DFT results

## BaCuSF (P4/nmm)
PBEsol results
calculated minimum direct band gap: 1.456 eV
experiment: band gap = 3.2 eV (P4/nmm, 298 K, bulk, undoped)

## h-BN (P63/mmc, #194)
HSE06+SOC results
calculated minimum direct band gap: 4.877 eV
experiment: BN (hexagonal (h-BN), P63/mmc): smallest direct gap = 6.45 eV (film, doped, 300 K, photocurrent excitation spectroscopy)

## SnS, ultrathin sheet
PBEsol results
calculated minimum direct band gap: 1.288 eV

## rocksalt ScN, +2.4% strain applied along the [110] axis
SCAN results
calculated minimum direct band gap: 1.216 eV
experiment: unstrained ScN (rock-salt, Fm-3m): smallest direct gap = 2.1 eV